DFT results

We ran PBE on a two-dimensional structure of VS2 (at the lattice parameters of NbS2) and found that its magnetic moment is 0.32 μB/atom.
When FeCo (Pm-3m) at ambient pressure is measured, the volume is 11.66 Å³/atom (diffraction). When CsCl-type FeCo (at a pressure of 7.5 GPa) is calculated with PBE, the mean atomic volume is 11.2 Å³/atom.
We ran PBE on FeNaO2 (C2/m) and found that its shortest Na–X distance (X in the first shell) is 2.386 Å and its maximum distance from Na to its first-shell neighbors is 2.401 Å.
When ordered WS1.75Se0.25 (P3m1) (+0.8% equibiaxial strain in (0001)) is calculated with PBE+D3(BJ), the ΔE vs. the undeformed cell is 2.044 meV per atom and the average in-plane stress (tensile positive) is 2.277 GPa.
When SnBr4 (P2_1/c) (at a pressure of 2 GPa) is calculated with LDA, the hole effective mass m_h* harmonically averaged over directions is 0.843 m0.
We ran GFN1-xTB (tight binding) on ordered Ga1.5Al0.5O3 (R3) (+0.8% equibiaxial strain in (0001)) and found that its ΔE vs. the undeformed cell is 1.217 meV per atom and its average in-plane stress (tensile positive) is 2.340 GPa.
When NiRu2Rh (P3m1) is calculated with PBE, the mean atomic volume is 13.3 Å³/atom.
We ran optB86b-vdW on ordered W0.5Mo0.5Si2 (P4/mmm) and found that its mean atomic volume is 13.6 Å³/atom.
Experiment gives AlCo (B2, Pm-3m) a density of 6.14 g/cm³ (from lattice parameters). When AlCo (P-6m2) is calculated with PBE, the calculated density is 5.802 g/cm^3, the average nearest-neighbor distance is 2.467 Å, the cell length a is 2.737 Å, the c-axis lattice parameter is 3.790 Å and the average Al-site bond length (12 nearest neighbors) is 2.602 Å.
When Sb2S3 (C2/m) (-3% equibiaxial strain in (001)) is calculated with PBE+D3(BJ) (remark: without LO-TO splitting), the highest optical phonon frequency at Γ is 325 cm^-1.
When In2BiF (P4/nmm) is calculated with SevenNet-l3i5 (machine-learned potential), the lowest optical phonon frequency at Γ (imaginary shown as negative) is -72.45 cm^-1.
We ran rev-vdW-DF2 on Sc2Ge2Te5 (P-3m1) (-2.25% equibiaxial strain in (0001)) and found that its computed direct band gap is 0.769 eV.
When GaB3N3P (P3m1) (at the lattice parameters of AlB3N3P) is calculated with r2SCAN+D3(BJ), the average nearest-neighbor distance is 1.680 Å and the average Ga-site bond length (3 nearest neighbors) is 1.716 Å.
We ran PBE on ordered InP0.5As0.25Sb0.25 (R3m) (+0.8% equibiaxial strain in (0001)) and found that its cell length a is 4.405 Å, its c-axis lattice parameter is 42.81 Å, its calculated density is 4.972 g/cm^3, its average nearest-neighbor distance is 2.641 Å, its shortest Sb–X distance (X in the first shell) is 2.784 Å and its maximum distance from Sb to its first-shell neighbors is 2.866 Å.
We ran PBEsol on In4Ga4As7Sb (Amm2) (-0.8% uniaxial strain along [100]) and found that its mean atomic volume is 26.0 Å³/atom.
We ran RPBE+D3 on AlLaLi2 (Fm-3m) and found that its heat of formation is -0.28 eV/atom.